DFT results

With DFT-r2SCAN, we obtain for cubic Sn₂Ag₃Ge₃P₆ [I-43m, cubic] an average linear thermal expansion coefficient at 300 K of 11.2 ppm/K, a mean α_L (300–1000 K) of 11.8 ppm/K, a coefficient of thermal expansion at 300 K in the full quasiharmonic approximation of 11.9 ppm/K, a mode-averaged Grüneisen parameter ⟨γ⟩ at T = 300 K of 1.29, a thermal pressure coefficient at 300 K of 2.3 MPa/K and a zero-point lattice expansion ΔV/V of 0.46 % of volume.
With DFT-r2SCAN, we obtain for tetragonal ZnMgS₂ [P-4m2, tetragonal] an average linear thermal expansion coefficient at 300 K of 6.3 ppm/K, a mean α_L (300–1000 K) of 7.3 ppm/K, a coefficient of thermal expansion at 300 K in the full quasiharmonic approximation of 6.5 ppm/K, a mode-averaged Grüneisen parameter ⟨γ⟩ at T = 300 K of 0.73, a thermal pressure coefficient at 300 K of 1.3 MPa/K and a zero-point lattice expansion ΔV/V of 0.57 % of volume.
Experiment gives Y2Si2O7 (P21/c) a linear thermal expansion coefficient of 4 10⁻⁶/K (γ, approximate). Calculations on gamma-YDS [P2₁/c, monoclinic] with DFT-r2SCAN yield an average linear thermal expansion coefficient at 300 K of 1.6 ppm/K, a mean α_L (300–1000 K) of 2.8 ppm/K, a coefficient of thermal expansion at 300 K in the full quasiharmonic approximation of 1.6 ppm/K, a mode-averaged Grüneisen parameter ⟨γ⟩ at T = 300 K of 0.31, a thermal pressure coefficient at 300 K of 0.67 MPa/K and a zero-point lattice expansion ΔV/V of 0.56 % of volume.
Calculations on rhombohedral YLa₃O₆ [R-3, rhombohedral] with DFT-r2SCAN yield an average linear thermal expansion coefficient at 300 K of 7.4 ppm/K, a mean α_L (300–1000 K) of 8.3 ppm/K, a coefficient of thermal expansion at 300 K in the full quasiharmonic approximation of 7.6 ppm/K, a mode-averaged Grüneisen parameter ⟨γ⟩ at T = 300 K of 1.34, a thermal pressure coefficient at 300 K of 2.7 MPa/K and a zero-point lattice expansion ΔV/V of 0.53 % of volume.
Calculations on 6H-Ta₂Ba₄O₉ [P6₃/m, hexagonal] with DFT-r2SCAN yield an average linear thermal expansion coefficient at 300 K of 5.6 ppm/K, a mean α_L (300–1000 K) of 6.4 ppm/K, a coefficient of thermal expansion at 300 K in the full quasiharmonic approximation of 5.7 ppm/K, a mode-averaged Grüneisen parameter ⟨γ⟩ at T = 300 K of 0.69, a thermal pressure coefficient at 300 K of 1.3 MPa/K and a zero-point lattice expansion ΔV/V of 0.44 % of volume.
With DFT-r2SCAN, we obtain for orthorhombic RhZrP [Pnma, orthorhombic] an average linear thermal expansion coefficient at 300 K of 8.6 ppm/K, a mean α_L (300–1000 K) of 9.2 ppm/K, a coefficient of thermal expansion at 300 K in the full quasiharmonic approximation of 9.1 ppm/K, a mode-averaged Grüneisen parameter ⟨γ⟩ at T = 300 K of 2.17, a thermal pressure coefficient at 300 K of 5.3 MPa/K and a zero-point lattice expansion ΔV/V of 0.42 % of volume.
With r2SCAN+rVV10, we obtain for HgCd3Te4 [P-43m] an average linear thermal expansion coefficient at 300 K of 4.2 ppm/K, a mean α_L (300–1000 K) of 4.4 ppm/K, a coefficient of thermal expansion at 300 K in the full quasiharmonic approximation of 4.4 ppm/K, a mode-averaged Grüneisen parameter ⟨γ⟩ at T = 300 K of 0.46, a thermal pressure coefficient at 300 K of 0.54 MPa/K and a zero-point lattice expansion ΔV/V of 0.26 % of volume.
Calculations on chalcopyrite zinc tin diarsenide with r2SCAN+rVV10 yield an average linear thermal expansion coefficient at 300 K of 6.5 ppm/K, a mean α_L (300–1000 K) of 6.9 ppm/K, a coefficient of thermal expansion at 300 K in the full quasiharmonic approximation of 6.7 ppm/K, a mode-averaged Grüneisen parameter ⟨γ⟩ at T = 300 K of 0.80, a thermal pressure coefficient at 300 K of 1.2 MPa/K and a zero-point lattice expansion ΔV/V of 0.35 % of volume.
Experimentally, MgWO4 (P2/c) has a linear thermal expansion coefficient of 8.26 10⁻⁶/K (along b, 303 to 873 K, high-temperature powder XRD). With DFT-r2SCAN, we obtain for wolframite-type magnesium tungsten oxide [P2/c, monoclinic] an average linear thermal expansion coefficient at 300 K of 7.5 ppm/K, a mean α_L (300–1000 K) of 9.0 ppm/K, a coefficient of thermal expansion at 300 K in the full quasiharmonic approximation of 7.7 ppm/K, a mode-averaged Grüneisen parameter ⟨γ⟩ at T = 300 K of 1.19, a thermal pressure coefficient at 300 K of 3.2 MPa/K and a zero-point lattice expansion ΔV/V of 0.78 % of volume.
Calculations on monoclinic pentavanadium octasulfide (V₅S₈) [C2/m, monoclinic] with DFT-r2SCAN yield an average linear thermal expansion coefficient at 300 K of 10.7 ppm/K, a mean α_L (300–1000 K) of 11.7 ppm/K, a coefficient of thermal expansion at 300 K in the full quasiharmonic approximation of 11.1 ppm/K, a mode-averaged Grüneisen parameter ⟨γ⟩ at T = 300 K of 1.03, a thermal pressure coefficient at 300 K of 2.2 MPa/K and a zero-point lattice expansion ΔV/V of 0.65 % of volume.
Measurements on PbTiO3 (P4mm) find a linear thermal expansion coefficient of -4.5 10⁻⁶/K (298 to 623 K). With DFT-r2SCAN, we obtain for tetragonal lead titanium oxide [P4mm, tetragonal] an average linear thermal expansion coefficient at 300 K of 6.4 ppm/K, a mean α_L (300–1000 K) of 6.5 ppm/K, a coefficient of thermal expansion at 300 K in the full quasiharmonic approximation of 6.7 ppm/K, a mode-averaged Grüneisen parameter ⟨γ⟩ at T = 300 K of 0.29, a thermal pressure coefficient at 300 K of 0.74 MPa/K and a zero-point lattice expansion ΔV/V of 0.20 % of volume.
In experiments on Bi12TiO20 (I23), the volume is 16.09 Å³/atom (293 K, diffraction). Calculations on Bi12TiO20 [I23] with DFT-r2SCAN yield an average linear thermal expansion coefficient at 300 K of 17.2 ppm/K, a mean α_L (300–1000 K) of 18.0 ppm/K, a mode-averaged Grüneisen parameter ⟨γ⟩ at T = 300 K of 1.46, a thermal pressure coefficient at 300 K of 3.1 MPa/K, a zero-point lattice expansion ΔV/V of 0.58 % of volume and an equilibrium volume at 300 K of 16.45 Å³ per atom.
Calculations on CoPtO2 [R-3m] with r2SCAN+U yield an average linear thermal expansion coefficient at 300 K of 5.4 ppm/K, a mean α_L (300–1000 K) of 6.8 ppm/K, a coefficient of thermal expansion at 300 K in the full quasiharmonic approximation of 5.6 ppm/K, a mode-averaged Grüneisen parameter ⟨γ⟩ at T = 300 K of 1.43, a thermal pressure coefficient at 300 K of 4.0 MPa/K and a zero-point lattice expansion ΔV/V of 0.65 % of volume.
Calculations on Mn3(BO3)2 [Pnnm] with r2SCAN+U yield an average linear thermal expansion coefficient at 300 K of 8.9 ppm/K, a mean α_L (300–1000 K) of 10.2 ppm/K, a coefficient of thermal expansion at 300 K in the full quasiharmonic approximation of 9.3 ppm/K, a mode-averaged Grüneisen parameter ⟨γ⟩ at T = 300 K of 1.28, a thermal pressure coefficient at 300 K of 3.4 MPa/K and a zero-point lattice expansion ΔV/V of 0.79 % of volume.
Calculations on L21 GaHfNi₂ with DFT-r2SCAN yield an average linear thermal expansion coefficient at 300 K of 12.2 ppm/K, a mean α_L (300–1000 K) of 12.6 ppm/K, a coefficient of thermal expansion at 300 K in the full quasiharmonic approximation of 13.1 ppm/K, an electronic thermal expansion coefficient α_el of 0.1 ppm/K, a mode-averaged Grüneisen parameter ⟨γ⟩ at T = 300 K of 2.15 and a thermal pressure coefficient at 300 K of 6.3 MPa/K.
With DFT-r2SCAN, we obtain for L12 NiPt3 [Pm-3m] an average linear thermal expansion coefficient at 300 K of 11.5 ppm/K, a mean α_L (300–1000 K) of 12.0 ppm/K, a coefficient of thermal expansion at 300 K in the full quasiharmonic approximation of 13.0 ppm/K, an electronic thermal expansion coefficient α_el of 0.2 ppm/K, a mode-averaged Grüneisen parameter ⟨γ⟩ at T = 300 K of 2.97 and a thermal pressure coefficient at 300 K of 8.6 MPa/K.
In experiments on GaSe (phase not stated), the linear thermal expansion coefficient is 10.8 10⁻⁶/K (single crystal, 300 K). With r2SCAN+rVV10, we obtain for gamma-gallium(II) selenide [R3m, rhombohedral] an average linear thermal expansion coefficient at 300 K of 9.8 ppm/K, a mean α_L (300–1000 K) of 10.2 ppm/K, a coefficient of thermal expansion at 300 K in the full quasiharmonic approximation of 10.5 ppm/K, a mode-averaged Grüneisen parameter ⟨γ⟩ at T = 300 K of 0.47, a thermal pressure coefficient at 300 K of 0.74 MPa/K and a zero-point lattice expansion ΔV/V of 0.35 % of volume.
Experiment gives ZnSiO3 (C2/c) a volume of 11.05 Å³/atom (diffraction). Experiment gives ZnSiO3 (ilmenite, R-3) a density of 5.253 g/cm³ (X-ray density, powder X-ray diffraction). With DFT-r2SCAN, we obtain for clinopyroxene zinc metasilicate [C2/c, monoclinic] an average linear thermal expansion coefficient at 300 K of 12.3 ppm/K, a mode-averaged Grüneisen parameter ⟨γ⟩ at T = 300 K of 0.93, a thermal pressure coefficient at 300 K of 2.3 MPa/K, a zero-point lattice expansion ΔV/V of 0.72 % of volume, an equilibrium volume at 300 K of 11.26 Å³ per atom and a ρ(300 K) of 4.17 g/cm3.
Calculations on rhombohedral gallium(III) selenate (Ga₂(SeO₄)₃) [R-3, rhombohedral] with DFT-r2SCAN yield an average linear thermal expansion coefficient at 300 K of 7.3 ppm/K, a mean α_L (300–1000 K) of 9.0 ppm/K, a coefficient of thermal expansion at 300 K in the full quasiharmonic approximation of 7.5 ppm/K, a mode-averaged Grüneisen parameter ⟨γ⟩ at T = 300 K of 0.58, a thermal pressure coefficient at 300 K of 1.2 MPa/K and a zero-point lattice expansion ΔV/V of 0.87 % of volume.
Calculations on cubic Ga₃Ni₂₀B₆ [Fm-3m, cubic] with DFT-r2SCAN yield an average linear thermal expansion coefficient at 300 K of 10.1 ppm/K, a mean α_L (300–1000 K) of 11.3 ppm/K, a coefficient of thermal expansion at 300 K in the full quasiharmonic approximation of 10.6 ppm/K, an electronic thermal expansion coefficient α_el of 0.1 ppm/K, a mode-averaged Grüneisen parameter ⟨γ⟩ at T = 300 K of 1.89 and a thermal pressure coefficient at 300 K of 7.0 MPa/K.
In experiments on Ru (P63/mmc), the linear thermal expansion coefficient is 6.4 10⁻⁶/K (hcp). With DFT-r2SCAN, we obtain for hcp Ru [P63/mmc] an average linear thermal expansion coefficient at 300 K of 6.2 ppm/K, a mean α_L (300–1000 K) of 6.7 ppm/K, a coefficient of thermal expansion at 300 K in the full quasiharmonic approximation of 6.4 ppm/K, an electronic thermal expansion coefficient α_el of 0.1 ppm/K, a mode-averaged Grüneisen parameter ⟨γ⟩ at T = 300 K of 2.14 and a thermal pressure coefficient at 300 K of 6.2 MPa/K.
Calculations on Co2MnSn [Fm-3m] with DFT-r2SCAN yield an average linear thermal expansion coefficient at 300 K of 11.5 ppm/K, a mean α_L (300–1000 K) of 12.6 ppm/K, a coefficient of thermal expansion at 300 K in the full quasiharmonic approximation of 12.4 ppm/K, an electronic thermal expansion coefficient α_el of 0.4 ppm/K, a mode-averaged Grüneisen parameter ⟨γ⟩ at T = 300 K of 1.92 and a thermal pressure coefficient at 300 K of 5.6 MPa/K.
Calculations on cubic MgSc₃N [Pm-3m, cubic] with DFT-r2SCAN yield an average linear thermal expansion coefficient at 300 K of 8.5 ppm/K, a mean α_L (300–1000 K) of 9.4 ppm/K, a coefficient of thermal expansion at 300 K in the full quasiharmonic approximation of 8.7 ppm/K, an electronic thermal expansion coefficient α_el of -0.1 ppm/K, a mode-averaged Grüneisen parameter ⟨γ⟩ at T = 300 K of 1.19 and a thermal pressure coefficient at 300 K of 2.4 MPa/K.
With DFT-r2SCAN, we obtain for hexagonal InNiLa₃S₇ [P6₃, hexagonal] an average linear thermal expansion coefficient at 300 K of 9.2 ppm/K, a mean α_L (300–1000 K) of 9.8 ppm/K, a coefficient of thermal expansion at 300 K in the full quasiharmonic approximation of 9.5 ppm/K, a mode-averaged Grüneisen parameter ⟨γ⟩ at T = 300 K of 0.94, a thermal pressure coefficient at 300 K of 1.5 MPa/K and a zero-point lattice expansion ΔV/V of 0.43 % of volume.